formula; symmetry; case; functional; remark; V/N [Å^3/atom]; expt.
tetragonal NbRu3; I4/mmm; -3.6% uniaxial strain along [001]; MS1; -; 14.3; -
kesterite Cu2ZnGeTe4; -; -; PET-OMAD-S (machine-learned potential); -; 26.8; -
Ba3ZrTi2O9; P-3m1; -; SevenNet-l3i5 (machine-learned potential); -; 13.8; -
monoclinic C7H7NO2S4; P21/c; at 2 GPa; r²SCAN+D3(BJ); -; 10.7; C7H7NO2S4 (P21/c) at ambient pressure: volume 11.97 Å³/atom (100 K, diffraction)
AgCuAlInTe4; I-4; -; r2SCAN; -; 30.4; -
TiWO5; Amm2; -; SevenNet-l3i5 (machine-learned potential); -; 13.4; -
monoclinic Ta4Mo3; C2/m; -0.5% biaxial strain in the (001) plane; r2SCAN; -; 16.8; -
Rb2AgHoF6; P4/mmm; -; PBEsol; -; 18.9; -
trigonal V3Mo2Cr4; P-3m1; at 20 GPa; BEEF-vdW; -; 12.2; -
LiTaO3; Pm-3m; -; LDA; -; 12.0; LiTaO3 (R3c): volume 10.56 Å³/atom (diffraction)
Sc2IrNi2Pt; P1; -; r2SCAN; -; 15.1; -
tetragonal Cs2MnBr4; I4/mmm; -; HISS; not the ground state; 37.4; Cs2MnBr4 (Pnma): volume 38.27 Å³/atom (diffraction)